First-principles data

Q: What does r2SCAN give for monoclinic AgZn2F6 (C2/m) (remark: elastically unstable)?
A: The elastic constant (C44) is -4.9 GPa, the elastic constant (C55) is 43.8 GPa, the elastic constant (C66) is 9.7 GPa, the elastic constant (C15) is 16.6 GPa, the elastic constant (C25) is -7.7 GPa and the elastic constant (C35) is 7.5 GPa.

Q: What does r2SCAN give for Cu2GaSeS2 (Cc)?
A: The mean Bader basin volume (Cu) is 13.7 Å³, the mean Bader basin volume (Ga) is 13.1 Å³, the mean Bader basin volume (Se) is 26.7 Å³ and the mean Bader basin volume (S) is 23.9 Å³.

Q: What does r2SCAN give for Pt2HfGa (P63/mmc)?
A: The resistivity times mean free path along worst axis is 33.6 ×10⁻¹⁶ Ω m².

Q: What does HSE06 give for monoclinic lutetium oxyorthosilicate (P21/c)?
A: The computed least direct gap is 6.66 eV and the computed band gap with spin-orbit coupling is 6.29 eV.
As measured, Lu2SiO5 (C2/c) has an optical gap of 6.6 eV (8 K).

Q: What does r²SCAN+rVV10 shifted to the HSE06 gap give for rhombohedral K2Np3SnS8 (R3m)?
A: The computed onset above band gap is 0.01 eV, the onset of direct absorption at 10 per μm is 2.40 eV, the direct absorption at 589 nm is 3.8 per μm and the efficiency of an ideal solar cell 0.5 μm thick by direct absorption is 22.7 %.

Q: What does r²SCAN + SOC give for rhombohedral K3MnCrO8 (R3m)?
A: The valence spin splitting is 0.00 meV and the conduction spin splitting is 2 meV.

Q: What does r²SCAN + SOC give for dhcp palladium?
A: The magnetic anisotropy constant is -1.37 MJ/m³, the magnetic anisotropy energy is -0.13 meV per magnetic atom and the spin magnetisation is 0.34 T.

Q: What does r2SCAN give for trigonal Pd2AuSn2 (P-3m1)?
A: The plasma frequency is 5.30 eV, the rms Fermi velocity is 9.03 ×10⁵ m/s, the resistivity times mean free path is 16.2 ×10⁻¹⁶ Ω m², the lowest plasma frequency is 4.50 eV, the highest plasma frequency is 5.65 eV and the resistivity times mean free path along best axis is 14.5 ×10⁻¹⁶ Ω m².